Simulation summary

We ran PBEsol on PtPd2Tl (space group P4/mmm) and found that its V/N is 16.2 Å³ per atom.
We ran N12 on BaIn4Sb2 (space group C2/m) (remark: doubtful: it relaxed to a cell whose proportions differ from the given one's by over 8%) and found that its V/N is 29.7 Å³ per atom.
When Na3SbF6 (space group R3) is calculated with PBEsol, the V/N is 14.5 Å³ per atom.
When niccolite (NiAs) (+1.5% (10-10) biaxial strain) is calculated with WC, the V/N is 14.2 Å³ per atom. As measured, unstrained NiAs (P63/mmc) has a volume of 14.07 Å³/atom (diffraction).
When HfRh2P2 (space group P-3m1) is calculated with PBEsol, the V/N is 15.2 Å³ per atom.
When Tl6OSe2 (space group P-3m1) is calculated with HSE06, the V/N is 29.0 Å³ per atom.
When Ti3Nb3Pb2 (space group R32) is calculated with revTPSS (remark: doubtful), the V/N is 18.4 Å³ per atom.
When Ir3Ge4 (space group R-3m) is calculated with SevenNet-l3i5 (machine-learned potential), the V/N is 17.0 Å³ per atom.
We ran SevenNet-l3i5 (machine-learned potential) on Co4N (space group Pm-3m) (+1% uniaxial strain along [001]) and found that its V/N is 10.4 Å³ per atom.
We ran SCAN+rVV10 on W2Re2S5Te3 (space group P3m1) (-2% (0001) biaxial strain) and found that its V/N is 19.3 Å³ per atom.
We ran r2SCAN+rVV10 on Ag5Pd3 (space group P2/m) and found that its V/N is 16.0 Å³ per atom.
We ran PBEsol on MgCu2In2S5 (space group P1) and found that its V/N is 21.1 Å³ per atom.
We ran mBEEF on V2S3 (space group R-3c) and found that its V/N is 15.6 Å³ per atom.
When Hg2Cd5S7 (space group I-4m2) is calculated with HSE06, the V/N is 25.6 Å³ per atom.
When Sn2S3Te (space group P3m1) is calculated with rev-vdW-DF2, the V/N is 25.2 Å³ per atom.
We ran PET-MAD-S 1.6 (machine-learned potential) on Ga5AlP2Sb4 (space group C2) and found that its V/N is 25.7 Å³ per atom.
We ran r2SCAN on ScAu6Zn (space group P4/mmm) and found that its V/N is 17.5 Å³ per atom.
When In2O6BrCl (space group R3m) is calculated with BLYP, the V/N is 20.9 Å³ per atom.
We ran PBEsol on Sr2MgSe3 (space group Immm) and found that its V/N is 26.6 Å³ per atom.
We ran MACE-MPA-0 (machine-learned potential) on V7Cr6 (space group R-3m) (+1.5% (0001) biaxial strain) and found that its V/N is 13.0 Å³ per atom.
When BaSrRh2O6 (space group P3m1) (+3.6% (0001) biaxial strain) is calculated with PBEsol, the V/N is 14.7 Å³ per atom.
When zeta-Fe2N-type CV2 (at p = 5 GPa) is calculated with r2SCAN, the V/N is 10.6 Å³ per atom. Experiment gives CV2 (Pbcn) at ambient pressure a volume of 10.99 Å³/atom (diffraction).
We ran PBEsol on MnRh2Cd4 (space group P4/mmm) and found that its V/N is 17.9 Å³ per atom.
We ran rVV10 on C22H24S2 (space group P-1) and found that its V/N is 9.1 Å³ per atom. In the lab, it shows a volume of 9.79 Å³/atom (300 K, diffraction).